Computed values

We ran rVV10 on P substituting for Se (site 1 of 2) in Pd3Se4 [R-3m] (1 in 16) and found that its substitution energy is 0.66 eV.
When tetragonal Sc5Au4In [P4/mmm] is calculated with HSE06, the calculated band-gap energy is 0.00 eV.
When the v_{Sn}⁰ defect (site 1 of 6) in monoclinic ordered Sn0.6Si0.4 [Cm] (30-atom host supercell) is calculated with HSE06, the electronic density of states near the Fermi level (within about 0.4 eV) is 0.201 states/eV per atom.
In the lab, TiIrGe (Pnma) shows a Debye temperature of 399 K (polycrystal, calorimetric, T^3 term of low-temperature specific heat). When TiIrGe [P-6m2] is calculated with PBEsol, the elastic-constant Debye temperature TD is 364.8 K.